Calculated properties

FeB-type TiSi (Pnma), at 10 GPa by MS2 => average DOS within approximately ±0.2 eV of the Fermi level 0.252 states/eV per atom
rhombohedral SbI3 (R-3, No. 148) by PBEsol+D3(BJ) => calculated lowest direct band-gap energy E_dir 2.019 eV [observed: band gap = 2.2 eV]
Mn2FeSb (F-43m, No. 216) by DFT (LDA) => bulk elastic modulus 226 GPa
berthierite (FeSb2S4), at 8 GPa by DFT (r2SCAN) => lattice parameter a 10.78 Å, lattice constant b 3.583 Å, lattice constant c 13.04 Å, mass per unit volume 5.641 g/cc, mean nearest-neighbour distance 2.324 Å, shortest Fe–X distance (X in the first shell) 2.188 Å [observed: FeSb2S4 (Pnma): a = 11.401, b = 3.758, c = 14.148 Å (diffraction, on the paper's own axes); FeSb2S4 (berthierite, Pnma) at ambient pressure: density = 4.64 g/cm³]
Sn4S2SeTe, sheet by DFT-PBEsol => directionally averaged hole effective mass (harmonic mean) 0.151 m₀
PbSiCSn (P3m1, No. 156) by rev-vdW-DF2 => formation energy from the elements 0.46 eV per atom
SnGeSeTe (R3m, No. 160), +3% uniaxial strain along [0001] by DFT (r2SCAN) => softest optical mode frequency at q = 0 (negative if unstable) 49.38 cm^-1
MoO3-II by rev-vdW-DF2 => smallest separation between any molybdenum atom and another atom 1.684 Å
Zn2ScAl3O8 (Cm, No. 8) by MACE-MPA-0 (machine-learned potential) => bulk elastic modulus 171 GPa
Sr2GaSbO6 (P4/mbm, No. 127) by MACE-MPA-0 (machine-learned potential) => cell volume per atom 12.7 Å^3/atom
TaV2MoS6 (R3, No. 146) by DFT-PBE (remark: doubtful) => cell volume per atom 17.4 Å^3/atom
In2AlAs3 (P3m1, No. 156), on the lattice of In2AlP3 by DFT-PBE => mean nearest-neighbour distance 2.479 Å, mean bond length between the As site and its 4 nearest neighbours 2.515 Å
InGa3As2Sb2 (P3m1, No. 156), +0.8% biaxial strain in the (0001) plane by DFT-PBE => ε_zz (z normal to the (0001) plane) -0.311 %
rhombohedral FeF3, +1.12% shear strain between [11-20] and [1-100] by PBEsol+U => max. atomic spin moment m_s 4.320 Bohr magnetons, strain energy 0.207 meV atom⁻¹, τ_shear 0.465 GPa [observed: unstrained FeF3 (rhombohedral, R-3c): ordered moment = 4.45 μB (for Fe, neutron diffraction)]
TaCrC2 (R-3m, No. 166) by AM05 => total magnetic moment per atom 0.38 Bohr magnetons per atom
WMo2N3 (P-3m1, No. 164), +0.8% biaxial strain in the (0001) plane by DFT-PBEsol => cell volume per atom 10.0 Å^3/atom